L12 MnPt3 [Pm-3m], at 1.5 GPa / GGA-PBE / volume: 15.0 Å³/atom; vs expt.: MnPt3 (Pm-3m) at ambient pressure: volume = 14.80 Å³/atom (diffraction)
LaScAl$_2$O$_6$ (lanthanum scandium aluminum oxide) [#123] / PET-MAD-S 1.6 (machine-learned potential) / volume: 10.2 Å³/atom
SnWS$_3$Se [#156] / MACE-MPA-0 (machine-learned potential) (remark: doubtful: it includes the strain energy of another functional's geometry) / formation energy: -0.30 eV/atom
Sc$_3$CoBC$_3$ [#8] / r²SCAN (remark: doubtful: it includes the strain energy of another functional's geometry) / formation energy: -0.54 eV/atom
Tl2ClI [R-3m], on the lattice of K2ClI / DFT-LDA (remark: without LO-TO splitting) / highest zone-center phonon frequency: 124 cm-1
MnVP$_2$ (manganese vanadium phosphide) [#164] / GGA-PBE / density of states within about 0.2 eV of the Fermi level: 0.725 states/eV per atom / mean Fermi velocity: 2.520 10⁵ m/s / spin polarisation near the Fermi level: -5.27 % / largest spin moment on one atom: 1.742 μB
SiO$_2$ (silicon dioxide) [#70], +0.5% (001) biaxial strain / PET-OMAD-S (machine-learned potential) / volume: 13.9 Å³/atom; vs expt.: unstrained SiO2 (P3221): volume = 12.55 Å³/atom (diffraction)
GeSi$_3$C [#160], +2.4% (0001) biaxial strain / rev-vdW-DF2 / calculated band gap: 0.00 eV
K$_2$TaVO$_6$ (potassium tantalum vanadium oxide) [#225] / r²SCAN / calculated smallest direct gap: 0.965 eV
Cu$_2$ScGaO$_4$ (copper scandium gallium oxide) [#149] / WC / mean electron effective mass: 0.56 m_e
Cr$_2$MnAl$_3$O$_9$ (chromium manganese aluminum oxide) [#4] / PBE+U / net magnetic moment: 0.27 μB/atom
intermetallic NbW$_2$ [#164] / PBEsol+SOC (remark: doubtful: it includes the strain energy of another functional's geometry) / formation energy: 0.37 eV/atom
ScAlO$_3$ (scandium orthoaluminate) [#161] / MACE-MPA-0 (machine-learned potential) / shear modulus (Hill average): 102.8 GPa / Young's modulus (Hill average): 259.0 GPa / elastic constant C11: 367.7 GPa / elastic constant C12: 159.9 GPa / elastic constant C13: 91.53 GPa / elastic constant C33: 249.1 GPa; vs expt.: ScAlO3 (perovskite, Pnma): shear modulus = 140 GPa (isotropic aggregate value)
Sc2InAlO6 [R3], R3 order with 46% unlike pairs / GGA-PBE / density: 4.778 g/cm³ / mean distance to the nearest neighbour: 2.000 Å / lattice constant a: 5.294 Å / lattice constant c: 28.16 Å
MoSeTe [#164] / HSE03 / calculated band gap: 0.75 eV
GeBi$_3$SbS$_7$ [#156] / r2SCAN+rVV10 (remark: doubtful: it includes the strain energy of another functional's geometry) / formation energy: -0.39 eV/atom